DFT results

Q: What does HSEsol give for zincblende aluminum nitride (-3% strain along the [110] axis, no transverse cell relaxation)?
A: The theoretical smallest direct gap is 5.759 eV, the energy relative to the unstrained cell is 13.21 meV/atom and the uniaxial stress, positive in tension is -14.06 GPa.
In the lab, AlN (F-43m) shows a smallest direct gap of 5.93 eV (film, spectroscopic ellipsometry).

Q: What does HISS give for Sc2InAl2N5 (R3m)?
A: The theoretical smallest direct gap is 3.474 eV.

Task: estimate the HISS result for PbCdS2 (P3m1) (at the lattice parameters of PbCdSe2).
Answer: theoretical smallest direct gap 2.389 eV

Q: What does AM05 give for Mg4CdO5 (C2/m)?
A: The theoretical smallest direct gap is 3.135 eV.

Q: What does HSE give for LiCd2InSe2S2 (Fmm2)?
A: The theoretical smallest direct gap is 2.292 eV.

Task: estimate the HSE result for YZr2NbO8 (I-4).
Answer: theoretical smallest direct gap 5.274 eV

Task: estimate the rMS-RPBEl result for Y3AgO6 (P2/m).
Answer: theoretical smallest direct gap 1.319 eV

Q: What does r²SCAN+D3(BJ) give for Sr2TeI2 (P-3m1) (+2% biaxial strain in the (0001) plane, other dimensions held)?
A: The theoretical smallest direct gap is 3.736 eV.

Task: estimate the DD-r²SCANH+SOC result for RbKNaTiOF5 (Imm2).
Answer: theoretical smallest direct gap 9.407 eV

Q: What does B3LYP give for Cd3Zn3Se5Te (P3m1)?
A: The theoretical smallest direct gap is 1.587 eV.

Q: What does AK13 give for ZrSnO4 (Cmmm) (at 2 gigapascals)?
A: The theoretical smallest direct gap is 3.210 eV.

Q: What does HSE give for Ge2STe (R-3m)?
A: The theoretical smallest direct gap is 0.504 eV.

Task: estimate the TPSSh result for GaAl5SbAs5 (P3m1).
Answer: theoretical smallest direct gap 0.885 eV

Q: What does HSE give for CsRb3S2 (P-4m2) (on the lattice of CsRb3Se2)?
A: The theoretical smallest direct gap is 2.645 eV.

Task: estimate the HSE result for MgCd2Hg3Te6 (P3m1).
Answer: theoretical smallest direct gap 0.643 eV

Task: estimate the DD-r²SCANH result for chalcopyrite zinc silicon nitride (under biaxial strain of -1% in the (001) plane).
Answer: theoretical smallest direct gap 5.482 eV

Task: estimate the HSE12 result for MgGaAlSeS2Te (P1) (under biaxial strain of -1.6% in the (001) plane).
Answer: theoretical smallest direct gap 3.338 eV, energy relative to the unstrained cell 2.002 meV/atom and mean in-plane stress, positive in tension -0.800 GPa

Task: estimate the r²SCAN result for tetragonal zircon BVO.
Answer: theoretical smallest direct gap 2.847 eV

Q: What does r²SCAN+rVV10 give for AgPbBr3 (Pm) (under biaxial strain of -1.2% in the (001) plane)?
A: The theoretical smallest direct gap is 2.727 eV.

Q: What does HSE give for CsZnBiF6 (P312)?
A: The theoretical smallest direct gap is 6.169 eV, the shear modulus (Hill average) is 7.56 GPa, the Young's modulus (Hill average) is 20.64 GPa, the elastic constant C11 is 49.95 GPa, the elastic constant C12 is 37.87 GPa and the elastic constant C13 is 14.56 GPa.

Q: What does TASK give for Mg2Cd3S5 (R-3m) (+2% biaxial strain in the (10-10) plane, other dimensions held)?
A: The theoretical smallest direct gap is 2.601 eV.

Task: estimate the LDA result for CdZn4Se4Te (Imm2).
Answer: theoretical smallest direct gap 0.478 eV

Q: What does r²SCAN give for lanthanum indate (LaInO3) (Imma)?
A: The theoretical smallest direct gap is 3.399 eV.

Q: What does DD-PBE0 give for ScNaF4 (P4/mmm)?
A: The theoretical smallest direct gap is 11.17 eV.

Task: estimate the HSE06+D3(BJ) result for bismuth selenoiodide (BiSeI) (C2/m).
Answer: theoretical smallest direct gap 1.982 eV, hole mass (harmonic mean over directions) 0.615 m_e, shear modulus (Hill average) 14.88 GPa, Young's modulus (Hill average) 37.59 GPa and Poisson's ratio (Hill average) 0.263
In experiments on BiSeI (Pnma), the smallest direct gap is 1.39 eV (film, room-temperature photoluminescence peak).

Q: What does HSE give for Hf3PtS3Se5 (P3m1) ((0001) in-plane biaxial strain of +2%, no out-of-plane cell relaxation)?
A: The theoretical smallest direct gap is 1.631 eV.

Task: estimate the SOGGA11 result for Zr3S4Se2 (P3m1).
Answer: theoretical smallest direct gap 1.212 eV

Task: estimate the HSE result for GaSb (P42/mnm).
Answer: theoretical smallest direct gap 0.740 eV
As measured, GaSb (zinc blende, F-43m) has a band gap of 0.73 eV (300 K, direct).

Q: What does DD-PBE0 give for ScInAlN3 (P3m1) (at 2 gigapascals)?
A: The theoretical smallest direct gap is 3.159 eV.

Task: estimate the LDA result for CsMgSb (P4/nmm).
Answer: theoretical smallest direct gap 0.788 eV

Q: What does r²SCAN give for Cd2Sc3InO8 (R-3m) ((0001) in-plane biaxial strain of -3.6%, no out-of-plane cell relaxation)?
A: The theoretical smallest direct gap is 3.325 eV.

Q: What does DD-PBE0 give for InAl2BN4 (P-42m) (+3.6% uniaxial strain along [001], other dimensions held)?
A: The theoretical smallest direct gap is 3.285 eV.